First-principles data

Na3Ag2Cl5 [#12]; PBE; average volume per atom: 23 Å³/atom
Ta6NbRu5Cu2 [#6], gold atom occupying a ruthenium lattice site (site 3 of 5), on 1 of 10 sublattice sites; r²SCAN; density of states within about 0.4 eV of the Fermi energy: 0.610 states/eV per atom
hcp Cd [P63/mmc]; PBEsol; average volume per atom: 21 Å³/atom; vs measured: volume 21.59 Å³/atom (diffraction)
Ta4Co2N [#227], manganese atom occupying a cobalt lattice site, on 1 of 8 sublattice sites; SevenNet-0 (machine-learned potential); ΔE_sub: 0.1 eV
TaWMoAsP2 [#8]; LDA; density of states within about 0.4 eV of the Fermi energy: 0.418 states/eV per atom; mixing energy relative to TaWMoP3 and TaWMoAs3 in the Amm2 structure: 17.11 meV per atom
ordered Ba0.5Sr0.5TiO3 [#160]; r²SCAN0; calculated maximum gap around the Fermi energy: 4.690 eV; calculated gap between the highest occupied and lowest unoccupied levels: 4.690 eV; vs measured: Ba0.5Sr0.5TiO3 (alloy, Pm-3m): optical gap 3.05 eV (film, spin-coated at 5500 rpm on Si, annealed at 850 C, Tauc plot from reflectance)
ordered W0.5Mo0.5Te2 [#187], chlorine atom occupying a tellurium lattice site (next to 3 Mo), on 1 of 16 sublattice sites; LDA (remark: doubtful: it includes the strain energy of another functional's geometry); ΔE_sub: -0.3 eV
wurtzite BeO [P63mc], (10-10) surface, 4.7 Å film; AM05; calculated direct band gap: 5.970 eV; vs measured: bulk BeO (P63mc): band gap 10.6 eV
ordered HgS0.5Se0.5 (11-20) [#156], slab thickness = 4.3 Å; RPBE; electron affinity (EA): 3.6 eV
Sb3As [#166], neutral arsenic vacancy, As-rich chemical potentials, 32 atoms per supercell, biaxial ε_∥ = +1.5% in (0001); optB88-vdW (remark: doubtful: it includes the strain energy of another functional's geometry); E_f: 1.5 eV
Sr2MgIn3Ag2 [#107]; MACE-MPA-0 (machine-learned potential); average volume per atom: 27 Å³/atom
Co2NiSi6 [I4/mmm], (100) surface, 3.8 Å film; PBEsol; WF: 4.8 eV
MnP-type ZrTe (001), slab thickness = 14.1 Å; PBE; WF: 3.8 eV
Al2CO (11-20) [#187], slab thickness = 8.6 Å; CHGNet 0.3.0 (machine-learned potential); specific surface energy: 0.8 J/m²
paramelaconite (Cu4O3), neutral oxygen self-interstitial, 28-atom supercell, Cu-rich conditions; PBEsol (remark: doubtful: it includes the strain energy of another functional's geometry); E_f: 0.4 eV
NiMoP2 [P63/mmc], (11-20) surface, 6.6 Å film; PBEsol; density of states within about 0.2 eV of the Fermi energy: 0.547 states/eV per atom